Computed values

crystal  space group  system  method  remark  result  experiment
RbAlPH  P63mc  -  optPBE-vdW  without LO-TO splitting  highest zone-center phonon frequency 1653 cm-1  -
Zr3Pt2RhZn3  P-62m  -  r2SCAN  -  volume 17.1 Å³/atom  -
AuAg2Sn  P3m1  -  PBEsol  -  density of states within about 0.2 eV of the Fermi level 0.305 states/eV per atom; mean Fermi velocity 11.00 10⁵ m/s; elastic constant C11 122.4 GPa; elastic constant C12 91.66 GPa; elastic constant C13 78.75 GPa; elastic constant C33 142.8 GPa  -
LaZnGe3  I-4m2  -  HSE06  -  density of states within about 0.2 eV of the Fermi level 0.312 states/eV per atom  -
RhPt2Zn  Cmmm  biaxially strained by -1.5% in the (001) plane  OFR2  -  density of states within about 0.2 eV of the Fermi level 0.773 states/eV per atom; mean Fermi velocity 5.028 10⁵ m/s; mean in-plane stress, positive in tension -6.759 GPa  -
wurtzite MgTe  P63mc  -  PET-OMAD-S+D3(BJ) (machine-learned potential)  -  volume 32.0 Å³/atom  volume 32.42 Å³/atom (diffraction)
RbLaO2  P63/mmc  at the lattice parameters of KLaO2  r2SCANh  -  calculated smallest direct gap 4.840 eV  -
Pt5In  P-62m  -  HSEsol  -  volume 15.5 Å³/atom  -
Mg2GaBiO6  R3  -1.5% biaxial strain in the (10-10) plane  HSE06  -  calculated band gap 2.95 eV  -
rock-salt TlBr  Fm-3m  -  PBEsol  -  volume 35.3 Å³/atom  TlBr (Pm-3m): volume 31.52 Å³/atom (diffraction)
Mg3Sc3Cu2  P-62m  -  MS-PBEl  -  calculated band gap 0.00 eV  -
HfNi5  Cmmm  biaxially strained by +3% in the (100) plane  r2SCAN+SOC  -  calculated band gap 0.00 eV  -
In3Al2P2As3  R3m  -  r2SCAN  without LO-TO splitting  highest zone-center phonon frequency 435 cm-1  -
BaCdF4  Cmcm  on the lattice of BaMgF4  r2SCAN  -  mean distance to the nearest neighbour 2.210 Å; mean distance from the Cd site to its 6 nearest neighbours 2.147 Å  -
Ru2CuAl  Fm-3m  -  r2SCAN+rVV10  -  calculated band gap 0.00 eV  -
La3ZnCdSn2  Imm2  -  AM05  -  formation energy -0.56 eV/atom  -